First-principles data

crystal  space group  lab value  theory  theoretical band gap [eV]
Sr3Si2O7  I4/mmm  -  HSE06 hybrid DFT  5.62
ZnAlPO  Pca2₁  -  r2SCAN+rVV10  0.23
LaYHfSe₅  P2₁/c  -  r2SCAN+rVV10  1.14
AcAgO₂  R3̄m  -  HSE06 hybrid DFT  3.95
ScTi₃Co₃Pd₉  P3̄m1  -  r2SCAN meta-GGA  0.00
CaMg₃Hg₂Bi₄  P2/m  -  r2SCAN+rVV10  0.00
Ge₃As₂Se₃  Cm  -  r2SCAN+rVV10  0.56
K₃SnTe₃  C2/m  -  DD-r2SCANH with spin-orbit coupling  2.42
CuHfTaTe5  R3m  -  r2SCAN+rVV10  0.00
silver chromium disulfide  P6₃mc  -  r2SCAN meta-GGA  1.43
Li₅AsH₂  Cmmm  -  r2SCAN+rVV10  0.73
BiGaO₃  P6₃/mmc  -  DD-r2SCANH with spin-orbit coupling  2.53
MoCrAl₂Ge₂  P3₁12  -  r2SCAN meta-GGA  0.00
BiInTe  P3̄m1  -  HSE06 with spin-orbit coupling  0.00
LiMnP  R3̄m  -  HSE06 hybrid DFT  1.79
iron(II) thiocyanate  C2/m  band gap = 3.2 eV (powder, diffuse reflectance)  HSE06 hybrid DFT  2.92